First-principles data

Formula, Space group, Case, Functional, Remark, Result, experiment
GaP, R-3m, -, PBE+D3, -, K0 77 GPa, "GaP (cubic, F-43m): bulk modulus 89 GPa"
NaH, Fm-3m, +2% biaxial strain parallel to (001), DFT-PBE, -, V/N 14.6 Å3/atom, unstrained NaH (Fm-3m): volume 14.53 Å³/atom (diffraction)
Al2GaScN4, P-42m, -1.6% biaxial strain parallel to (001), DFT-PBEsol, without LO-TO splitting, ω_max(Γ) 710 cm^-1, -
cubic CrKRb2F6, -, -, DFT-PBE, -, CBM effective mass 2.57 m₀, -